We ran r²SCAN on Na6Sn2S7 (C2/c) and found that its volume is 24.7 Å³ per atom. Experiment gives Na6Sn2S7 (C2/c) a volume of 24.72 Å³/atom (diffraction).

We ran r²SCAN on W3CrB3 (Cmcm) and found that its volume is 10.5 Å³ per atom.